{"compound": "InScO3", "space_group": "R3m", "method": "RPBE", "remark": "doubtful", "electronic DOS in a window of about ±0.2 eV centered on the Fermi energy [states/eV per atom]": 0.070}
{"compound": "SrTi3O6", "space_group": "P4/mmm", "method": "DFT-PBEsol", "electronic DOS in a window of about ±0.2 eV centered on the Fermi energy [states/eV per atom]": 0.445, "spin polarisation of the electronic states near the Fermi level [%]": 72.29, "maximum local spin moment [μB]": 1.449}
{"compound": "WCrGe2Si2", "space_group": "Amm2", "system": "+2% biaxial strain in the (100) plane", "method": "DFT (LDA)", "electronic DOS in a window of about ±0.2 eV centered on the Fermi energy [states/eV per atom]": 0.195, "ΔE vs. the undeformed cell [meV atom⁻¹]": 15.35, "mean biaxial stress (tension positive) [GPa]": 8.861}
{"compound": "rock-salt tin monophosphide", "method": "WC", "electronic DOS in a window of about ±0.2 eV centered on the Fermi energy [states/eV per atom]": 0.311, "Fermi velocity averaged over the Fermi surface [10⁵ m/s]": 14.29}
{"compound": "BaYAs", "space_group": "I4/mmm", "system": "ε_biax = -1% in the (110) plane", "method": "DFT-PBE", "electronic DOS in a window of about ±0.2 eV centered on the Fermi energy [states/eV per atom]": 1.020, "ΔE vs. the undeformed cell [meV atom⁻¹]": 2.238, "mean biaxial stress (tension positive) [GPa]": -1.249}
{"compound": "Ag2MnGeSe4", "space_group": "I-42m", "method": "DFT (LDA)", "remark": "not the ground state; doubtful", "electronic DOS in a window of about ±0.2 eV centered on the Fermi energy [states/eV per atom]": 0.068, "spin polarisation of the electronic states near the Fermi level [%]": 38.41}
{"compound": "MnCoPt3Pd3", "space_group": "P-4m2", "system": "-3.6% uniaxial strain along [001]", "method": "revTPSS", "electronic DOS in a window of about ±0.2 eV centered on the Fermi energy [states/eV per atom]": 0.973, "spin polarisation of the electronic states near the Fermi level [%]": -10.74, "maximum local spin moment [μB]": 3.828}
{"compound": "Pt2Cu3", "space_group": "P6_3/mmc", "method": "r2SCAN+SOC", "electronic DOS in a window of about ±0.2 eV centered on the Fermi energy [states/eV per atom]": 0.882}
{"compound": "WMoN2", "space_group": "P-3m1", "system": "ε_biax = +1% in the (0001) plane", "method": "DFT (LDA)", "electronic DOS in a window of about ±0.2 eV centered on the Fermi energy [states/eV per atom]": 0.417, "Fermi velocity averaged over the Fermi surface [10⁵ m/s]": 7.571}
{"compound": "Ti3Hf2C2N3", "space_group": "Imm2", "system": "biaxially strained by +2% in the (001) plane, cell otherwise fixed", "method": "LAK", "electronic DOS in a window of about ±0.2 eV centered on the Fermi energy [states/eV per atom]": 0.334}
{"compound": "In3Al2NSb4", "space_group": "R3m", "method": "DFT-PBE", "electronic DOS in a window of about ±0.2 eV centered on the Fermi energy [states/eV per atom]": 0.110}
{"compound": "BaPd2P2", "space_group": "P4/mmm", "system": "with the lattice vectors of BaPd2As2", "method": "DFT-PBE", "electronic DOS in a window of about ±0.2 eV centered on the Fermi energy [states/eV per atom]": 0.224}
{"compound": "PtCoGeSi", "space_group": "P2_1/m", "method": "DFT-PBE", "electronic DOS in a window of about ±0.2 eV centered on the Fermi energy [states/eV per atom]": 0.226}
{"compound": "Au6STeCl2", "space_group": "C2", "method": "PBE+D3(BJ)", "remark": "doubtful", "electronic DOS in a window of about ±0.2 eV centered on the Fermi energy [states/eV per atom]": 0.101}
{"compound": "elemental tin", "space_group": "R-3", "method": "DFT-PBE", "electronic DOS in a window of about ±0.2 eV centered on the Fermi energy [states/eV per atom]": 0.218, "energy difference ΔE relative to the diamond-type (A4) structure [meV atom⁻¹]": 75.79}
{"compound": "CaMnBi2", "space_group": "P4/nmm", "system": "+2.4% biaxial strain in the (100) plane", "method": "DFT (LDA)", "electronic DOS in a window of about ±0.2 eV centered on the Fermi energy [states/eV per atom]": 0.294, "maximum local spin moment [μB]": 4.168, "lab value": "CaMnBi2 (P4/nmm): ordered moment = 3.73 μB (for Mn, at 10 K, by neutron diffraction, on a powder)"}
{"compound": "EuPdNiAs2", "space_group": "P4/nmm", "system": "on the lattice of EuPdPtAs2", "method": "WC", "remark": "doubtful", "electronic DOS in a window of about ±0.2 eV centered on the Fermi energy [states/eV per atom]": 1.045, "spin polarisation of the electronic states near the Fermi level [%]": 45.63}
{"compound": "ScVH2", "space_group": "Pmmm", "system": "with the lattice vectors of ScNbH2", "method": "DFT-PBEsol", "electronic DOS in a window of about ±0.2 eV centered on the Fermi energy [states/eV per atom]": 0.599}
{"compound": "FeMn2Ni", "space_group": "P4/mmm", "method": "DFT-PBE", "electronic DOS in a window of about ±0.2 eV centered on the Fermi energy [states/eV per atom]": 1.444, "Fermi velocity averaged over the Fermi surface [10⁵ m/s]": 2.535}
{"compound": "CuBSi", "space_group": "P6_3/mmc", "method": "DFT (LDA)", "electronic DOS in a window of about ±0.2 eV centered on the Fermi energy [states/eV per atom]": 0.158}
{"compound": "AuCu3-type LuGa3", "method": "DFT-r2SCAN", "electronic DOS in a window of about ±0.2 eV centered on the Fermi energy [states/eV per atom]": 0.363, "Fermi velocity averaged over the Fermi surface [10⁵ m/s]": 8.324, "Voigt–Reuss–Hill shear modulus [GPa]": 47.24, "aggregate Young's modulus Y (VRH) [GPa]": 119.0, "elastic stiffness coefficient c11 [GPa]": 144.4, "elastic stiffness coefficient c12 [GPa]": 51.42}
{"compound": "PbSi3C2Ge2", "space_group": "P3m1", "system": "with the lattice vectors of SnSi3C2Ge2", "method": "GFN1-xTB (tight binding)", "electronic DOS in a window of about ±0.2 eV centered on the Fermi energy [states/eV per atom]": 0.221}
{"compound": "HfZrN2", "space_group": "P4/mmm", "method": "DFT-PBE", "electronic DOS in a window of about ±0.2 eV centered on the Fermi energy [states/eV per atom]": 0.308, "Fermi velocity averaged over the Fermi surface [10⁵ m/s]": 10.15, "Voigt–Reuss–Hill shear modulus [GPa]": 154.1, "aggregate Young's modulus Y (VRH) [GPa]": 386.5, "elastic stiffness coefficient c11 [GPa]": 459.7, "elastic stiffness coefficient c12 [GPa]": 218.5}
{"compound": "AlBP2", "space_group": "C2/m", "method": "DFT (LDA)", "electronic DOS in a window of about ±0.2 eV centered on the Fermi energy [states/eV per atom]": 0.062}
{"compound": "Hg2AuBi", "space_group": "F-43m", "system": "at 1.5 GPa", "method": "r2SCAN+rVV10", "electronic DOS in a window of about ±0.2 eV centered on the Fermi energy [states/eV per atom]": 0.500, "Fermi velocity averaged over the Fermi surface [10⁵ m/s]": 8.305}
{"compound": "CoFeB", "space_group": "Ima2", "method": "PW91", "electronic DOS in a window of about ±0.2 eV centered on the Fermi energy [states/eV per atom]": 0.722, "spin polarisation of the electronic states near the Fermi level [%]": -23.44, "maximum local spin moment [μB]": 1.960}
{"compound": "AgGaSSe", "system": "nanosheet, with the lattice vectors of InGaSSe", "method": "DFT-r2SCAN", "electronic DOS in a window of about ±0.2 eV centered on the Fermi energy [states/eV per atom]": 0.575}
{"compound": "ZnMg3", "space_group": "P6_3/mmc", "method": "DFT (LDA)", "electronic DOS in a window of about ±0.2 eV centered on the Fermi energy [states/eV per atom]": 0.317}
{"compound": "PtNiGe", "space_group": "P63/mmc", "method": "rev-vdW-DF2", "electronic DOS in a window of about ±0.2 eV centered on the Fermi energy [states/eV per atom]": 0.599}
{"compound": "Co2AgPd2Si5", "space_group": "P4mm", "method": "DFT-r2SCAN", "electronic DOS in a window of about ±0.2 eV centered on the Fermi energy [states/eV per atom]": 0.474}
{"compound": "Hf2Ti2C3N", "space_group": "R3m", "system": "at 12 gigapascals", "method": "DFT-PBEsol", "electronic DOS in a window of about ±0.2 eV centered on the Fermi energy [states/eV per atom]": 0.180}
{"compound": "MgZrInC", "space_group": "P-6m2", "method": "LAK", "electronic DOS in a window of about ±0.2 eV centered on the Fermi energy [states/eV per atom]": 0.281}